Simulation summary

AM05 predicts that KI [Fm-3m] has a calculated smallest valence-to-conduction band separation at the same k-point of 3.94 eV. Measurements on it find a band gap of 6.0 eV (rocksalt).

HSE06+D3 gives PdSe [P42/mbc] a calculated smallest valence-to-conduction band separation at the same k-point of 1.06 eV.

HSE predicts that monoclinic KInS2 [C2/c, No. 15] (structure relaxed with r2SCAN+rVV10) has a calculated smallest valence-to-conduction band separation at the same k-point of 3.24 eV.

HSE predicts that monoclinic CuNb3O8 [P2_1/c, No. 14] has a calculated smallest valence-to-conduction band separation at the same k-point of 2.15 eV. In the lab, it shows a smallest direct gap of 1.45 eV (powder, optical absorption edge).

r2SCAN0 predicts that orthorhombic Cs2AgVS4 [Fddd, No. 70] has a calculated smallest valence-to-conduction band separation at the same k-point of 3.57 eV.

PBE0 gives spinel HgCr2S4 a calculated smallest valence-to-conduction band separation at the same k-point of 1.82 eV. Measurements on it find an optical gap of 1.4 eV (optical absorption edge).

vdW-DF-cx gives marcasite-type FeSe2 [Pnnm] a calculated smallest valence-to-conduction band separation at the same k-point of 0.88 eV.

HSE predicts that brannerite-type MgV2O6 (remark: it relaxed far from the starting structure) has a calculated smallest valence-to-conduction band separation at the same k-point of 4.47 eV.

B3LYP predicts that delafossite AgInO2 [R-3m, No. 166] has a calculated smallest valence-to-conduction band separation at the same k-point of 2.72 eV. In the lab, it shows a smallest direct gap of 3.0 eV (3-layer polytype, powder, diffuse reflectance).

HISS predicts that monoclinic Na6Si3OS8 [P2_1/c, No. 14] (based on the r2SCAN crystal structure) has a calculated smallest valence-to-conduction band separation at the same k-point of 5.26 eV.

PBE0 gives NaV2O4 [C2/c] a calculated smallest valence-to-conduction band separation at the same k-point of 2.18 eV.

CAM-B3LYP predicts that rocksalt CaSe (structure relaxed with r2SCAN+rVV10) has a calculated smallest valence-to-conduction band separation at the same k-point of 6.94 eV. Experiment gives it a smallest direct gap of 4.9 eV (NaCl structure, 2 K, at X).

QSGW gives HgIn2Se4 [I-4] (on the r2SCAN+rVV10 structure) a calculated smallest valence-to-conduction band separation at the same k-point of 1.97 eV. In experiments on HgIn2Se4 (I-4), the band gap is 1.58 eV (experimental column of Table 2).

HSE06+D3 gives cubic Yb2CdS4 [Fd-3m, No. 227] a calculated smallest valence-to-conduction band separation at the same k-point of 2.09 eV. Experimentally, it has a band gap of 2.4 eV (powder, 300 K, optical).

rVV10 gives monoclinic TiS3 [P2_1/m, No. 11] a calculated smallest valence-to-conduction band separation at the same k-point of 0.35 eV. In the lab, it shows a band gap of 1.3 eV.

LAK gives greenockite (CdS) (structure relaxed with r2SCAN+rVV10) a calculated smallest valence-to-conduction band separation at the same k-point of 2.01 eV. Measurements on it find a band gap of 2.42 eV.

SCAN gives monoclinic MoF5 [C2/m, No. 12] a calculated smallest valence-to-conduction band separation at the same k-point of 0.91 eV.

HSE06+D3 gives BaV6O11 [P63/mmc] a calculated smallest valence-to-conduction band separation at the same k-point of 1.63 eV.

OFR2 gives Cu2ZnSnS4 [I-4] a calculated smallest valence-to-conduction band separation at the same k-point of 0.24 eV.

B3LYP predicts that tetragonal CdMoTeO6 [P-42_1m, No. 113] has a calculated smallest valence-to-conduction band separation at the same k-point of 5.03 eV. In experiments on it, the band gap is 3.59 eV (tetragonal).

r2SCAN0 predicts that CsCl-type CsI has a calculated smallest valence-to-conduction band separation at the same k-point of 5.97 eV. Experimentally, CsI (Pm-3m) has a band gap of 6.3 eV (B2 (CsCl-type)).

B3LYP predicts that orthorhombic BaBr2 [Pnma] has a calculated smallest valence-to-conduction band separation at the same k-point of 5.94 eV.

HSE06+D3 predicts that perovskite KTaO3 has a calculated smallest valence-to-conduction band separation at the same k-point of 4.28 eV. When it is measured, the smallest direct gap is 4.15 eV (295 K, spectroscopic ellipsometry).

GGA-PBEsol gives alpha-SeO2 a calculated smallest valence-to-conduction band separation at the same k-point of 3.73 eV.